Computed values

* TaNi2Ga [Fm-3m, No. 225], (110) face, 6.3 Å thick film: PBEsol calculated band-gap energy 0.0 eV
* CrIr2Pd [R-3m, No. 166], (11-20) face, 5.4 Å thick film: HSE06 calculated band-gap energy 0.0 eV
* LuAlH6 [Fm-3m]: HSE06 calculated band-gap energy 3.9 eV
* MgYAu2 [P63/mmc, No. 194], (10-10) face, 12.0 Å thick film: SOGGA calculated band-gap energy 0.0 eV
* Cu2ZnSiSe4 [P1, No. 1]: sX-LDA calculated band-gap energy 1.5 eV [observed: Cu2ZnSiSe4 (Pmn21): band gap 2.35 eV (roughly, a direct gap, at room temperature, by electrolyte electroreflectance, on a single crystal)]
* MgPbBr4 [P2/m], sheet, 1 layer: HISS calculated band-gap energy 4.2 eV
* Sc3MnNi2 [P4/mmm, No. 123], (110) face, 8.8 Å thick film: PBEsol calculated band-gap energy 0.0 eV
* Nb5CrMn4 [P4/mmm, No. 123]: PBEsol calculated band-gap energy 0.0 eV